DFT results

compound, symmetry, experimental value, functional, atomic volume [Å3/atom]
ZnIn2Se4, R3m, ZnIn2Se4 (I-4): volume = 26.60 Å³/atom (diffraction), r²SCAN+rVV10, 26.1
Ra3CoTa2O9, P-3m1, -, r²SCAN+U, 14.3
CaYPd2Al4, Amm2, -, r²SCAN, 19.4
C10H4CuN5O2, P-1, "volume = 12.22 Å³/atom (295 K, diffraction)", r²SCAN+rVV10, 11.4
RbLiOsBr6, P312, -, r²SCAN+rVV10, 32.5
Ti4MnPd3, P4/mmm, -, r²SCAN, 14.9
C26H28CoF2N4O10, P-1, -, r²SCAN+rVV10, 9.1
Ba4Pd3, R-3m, -, r²SCAN, 33.2
PrAl2Si2, P-3m1, -, r²SCAN, 21.3
Pr2Mo4O15, P-1, -, r²SCAN, 15.6
NaNpW2O8, I-4, -, r²SCAN, 13.4
ScCoNiSi2, I-4m2, -, r²SCAN, 13.7